Computed values

| compound | symmetry | system | method | result | experimental value |
|---|---|---|---|---|---|
| Hf2Sn2Ge4SO15 | Cm | far pair | HSE06 | calculated widest band gap in the vicinity of the Fermi level 2.256 eV; calculated energy gap between occupied and unoccupied states 2.256 eV | - |
| kesterite-type CZGeS | - | Ni-for-Ge substitution (Ni<sub>Ge</sub>), 1 in 5 | r2SCANh | calculated widest band gap in the vicinity of the Fermi level 0.708 eV; calculated energy gap between occupied and unoccupied states 0.000 eV; total spin moment per cell 2 Bohr magnetons; largest local magnetic moment (spin contribution) 1.428 Bohr magnetons | undoped Cu2ZnGeS4 (I-4): band gap = 2.25 eV (single crystal, spectroscopic ellipsometry at room temperature) |
| CdHg<sub>3</sub>Zn<sub>3</sub>Te<sub>7</sub> | R3m, rhombohedral | - | HSE06 | calculated widest band gap in the vicinity of the Fermi level 0.718 eV; calculated energy gap between occupied and unoccupied states 0.718 eV | - |
| SiO<sub>2</sub> (silicon(IV) oxide) | R-3, rhombohedral | Ga-for-Si substitution (Ga<sub>Si</sub>), 1 in 12 | PBEsol | calculated widest band gap in the vicinity of the Fermi level 5.392 eV; calculated energy gap between occupied and unoccupied states 0.000 eV | undoped SiO2 (amorphous, fused silica): band gap = 9.0 eV (298 K) |
| Cu2ZnSiS2Te2 | C2 | - | evGW@r2SCAN | calculated widest band gap in the vicinity of the Fermi level 1.560 eV; calculated energy gap between occupied and unoccupied states 1.560 eV | - |
| Ge<sub>4</sub>Se<sub>3</sub>Te | Pm, monoclinic | - | HSE06 | calculated widest band gap in the vicinity of the Fermi level 1.057 eV; calculated energy gap between occupied and unoccupied states 1.057 eV | - |
| SnHfSi<sub>2</sub>O<sub>7</sub> | C2, monoclinic | - | HSE06 | calculated widest band gap in the vicinity of the Fermi level 4.138 eV; calculated energy gap between occupied and unoccupied states 4.138 eV | - |
| LiO (dilithium peroxide) | P4<sub>2</sub>/mnm, tetragonal | - | HSE06 | calculated widest band gap in the vicinity of the Fermi level 5.533 eV; calculated energy gap between occupied and unoccupied states 5.533 eV | LiO (P63/mmc): optical gap = 3.0 eV (powder, 295 K, UV/Vis diffuse reflectance) |